Calculated properties

Measurements on Sr4LiB3N6 (Im-3m) find a volume of 14.80 Å³/atom (diffraction). At the SCAN level, Sr4LiB3N6 (Im-3m) shows a mean atomic volume of 15 Å^3/atom.
According to DFT-PBEsol, AlGa6AsSb6 (Imm2) (under uniaxial strain of +0.5% in the [100] direction) has a lowest zone-center optical phonon frequency (negative if imaginary) of 38.25 cm^-1.
At the AM05 level, AuMoNb2 (P4/mmm) shows an electronic density of states near the Fermi level (within about 0.2 eV) of 0.862 states/eV per atom and a Fermi-surface average of vF of 3.734 10⁵ m/s.
According to rVV10, InGe2SbSe5 (P3m1) has an E_f of -0.3 eV atom⁻¹.
According to mBJ, In3AlAs3Sb (Pmm2) (at 2 GPa) has a calculated Eg^dir of 0.713 eV.
According to DFT (LDA), MAX-phase GaTa2C (under uniaxial strain of +2.4% in the [1-100] direction) has an electronic density of states near the Fermi level (within about 0.2 eV) of 0.413 states/eV per atom.
According to r²SCAN+D3(BJ), ordered Mg0.6Zn0.4O (C2/m) (+1.5% (010) biaxial strain) has an E_strained − E_unstrained of 4.940 meV atom⁻¹ and a mean in-plane stress σ∥ (positive = tensile) of 5.546 GPa.
At the DFT-r2SCAN level, Y3PS2 (P-3m1) shows a phonon resistivity ρph perpendicular to c at room temperature of 20.62 μΩ-cm, a phonon-limited resistivity along the c axis at room temperature of 19.79 μΩ-cm, a λ of 0.456 and a 300 K electron mean free path of 6.838 nm.
At the DFT-r2SCAN level, Ta3Pd (Pm-3n) shows an E_f of -0.2 eV atom⁻¹.
At the TASK level, RaS2 (C2/c) (+1.6% (001) biaxial strain) shows a calculated Eg^dir of 2.654 eV.
At the DFT-r2SCAN level, Hf4CO (P2/m) (remark: without LO-TO splitting) shows a highest-frequency Γ mode without LO–TO splitting of 577 cm^-1.
According to DFT-PBEsol, K2AsOF5 (I4mm) has a Voigt–Reuss–Hill shear modulus of 9.01 GPa, an aggregate Young's modulus Y (VRH) of 23.37 GPa, an elastic tensor component C11 of 33.30 GPa, an elastic tensor component C12 of 12.45 GPa, an elastic tensor component C13 of 13.05 GPa and an elastic tensor component C33 of 28.81 GPa.